Calculated properties

At the PBEsol level, tetragonal AgAlGeS₄ (space group I-4, #82) shows a harmonic average of the effective mass of holes over crystal directions of 1.268 mₑ, a shear modulus (VRH average) of 21.84 GPa, an aggregate Young's modulus Y (VRH) of 55.48 GPa, a stiffness matrix element C11 of 58.54 GPa, a stiffness matrix element C12 of 25.08 GPa and a stiffness matrix element C13 of 34.29 GPa.

At the r²SCAN level, rhombohedral Na₂O₆TeTi (space group R3, #146) shows a calculated energy band gap of 3.2 eV.

According to HSE06, monoclinic C₃In₂N₆ (space group C2/m, #12) (+3% uniaxial strain along [100], other dimensions held) has a calculated lowest direct bandgap of 2.716 eV.

At the MACE-MPA-0 (machine-learned potential) level, hexagonal CaSiZn (space group P6₃/mmc, #194) (remark: without LO-TO splitting) shows a highest optical phonon frequency at Γ of 276 cm⁻¹.

According to optB88-vdW, monoclinic SSeTe₂W₂ (space group Cm, #8) has an electron band mass of 0.52 mₑ.

At the HSE06 level, orthorhombic Cu₃Mg₂Zn₃ (space group Amm2, #38) shows a density of states N(E) averaged over approximately EF ± 0.2 eV of 0.209 states/eV per atom.

At the r²SCAN level, ZnSnBi2 (space group I-42d) (-1.5% uniaxial strain along [001]) shows a unit-cell parameter a of 6.540 Å, a cell length c of 12.93 Å, a mass density of 7.233 g/cm3, a mean nearest-neighbor separation of 2.774 Å, a minimum first-shell coordination distance d_min of Zn of 2.723 Å and a distance from zinc to the furthest atom in its first coordination sphere of 2.723 Å.

Measurements on unstrained Pt (Fm-3m) find a resistivity of 10 μΩ cm (293 K). According to r²SCAN, cubic platinum (Pt) (space group Fm-3m, #225) (+1% biaxial strain in the (110) plane) has an intrinsic resistivity at 300 K of 11 μΩ-cm.

At the PBEsol level, rhombohedral HgP₂Rb₄ (space group R-3m, #166) shows a harmonic average of the effective mass of holes over crystal directions of 1.767 mₑ, a shear modulus (VRH average) of 7.65 GPa, an aggregate Young's modulus Y (VRH) of 19.80 GPa, a stiffness matrix element C11 of 27.62 GPa and a stiffness matrix element C12 of 10.23 GPa.

According to r²SCAN, HfPbGe2O8 (space group P2/m) (on the lattice of HfSnGe2O8) has a calculated energy band gap of 1.5 eV.

According to M11, LiNbOsSn (space group F-43m) has a calculated lowest direct bandgap of 6.093 eV.

At the MS2 level, monoclinic CGe₅ (space group P2₁, #4) (+3% uniaxial strain along [010]) shows a calculated energy band gap of 0.0 eV.

According to PBEsol, MgTlInZnF6 (space group F-43m) has an atomic volume of 14 Å^3/atom.

According to HSE06, rhombohedral Al₄Ir (space group R-3m, #166) (remark: without LO-TO splitting) has a highest optical phonon frequency at Γ of 390 cm⁻¹.

According to PET-OMAD-S+D3(BJ) (machine-learned potential), In5GaP4As2 (space group P1) has an enthalpy of formation of -0.2 eV per atom.

At the r²SCAN level, tetragonal Cu₃Nb (space group P4/nmm, #129) (on the lattice of NbAu3) (remark: without LO-TO splitting) shows a highest optical phonon frequency at Γ of 167 cm⁻¹.

Measurements on unstrained Cu2ZnSnS4 (I-4) find a volume of 20.02 Å³/atom (293 K, diffraction). At the PBEsol level, Cu2ZnSnS4 (space group I-42m) (+1.5% uniaxial strain along [100]) shows an atomic volume of 19 Å^3/atom.

Experimentally, unstrained LiNbO3 (R-3) has a highest zone-centre phonon of 738 cm⁻¹ (powder, Raman scattering). At the HSE06 level, ilmenite lithium niobate (+3% shear strain between [1-100] and [11-20]) (remark: without LO-TO splitting) shows a highest optical phonon frequency at Γ of 811 cm⁻¹.

At the PBEsol level, CaNi2Cd (space group R-3m) (on the lattice of BaNi2Cd) (remark: without LO-TO splitting) shows a highest optical phonon frequency at Γ of 231 cm⁻¹.

At the MACE-MPA-0 (machine-learned potential) level, tetragonal B₂CTe (space group I-42d, #122) shows a B0 of 173 GPa.

At the HSE06+BSE level, CsY2TlSe4 (space group P-6m2) (-1% uniaxial strain along [0001]) shows a n_BSE(589 nm) of 2.815.

At the PBEsol level, tetragonal Ga₂InLuN₄ (space group I-4, #82) shows a harmonic average of the effective mass of holes over crystal directions of 1.522 mₑ, a shear modulus (VRH average) of 57.80 GPa, an aggregate Young's modulus Y (VRH) of 154.3 GPa, a stiffness matrix element C11 of 211.1 GPa and a stiffness matrix element C12 of 129.6 GPa.

According to HSEsol, orthorhombic Co₃HfIn₃Zn₃Zr₂ (space group Imm2, #44) has an atomic volume of 16 Å^3/atom.

According to LDA, orthorhombic S₂SeZn₃ (space group Pmn2₁, #31) has an enthalpy of formation of -0.9 eV per atom.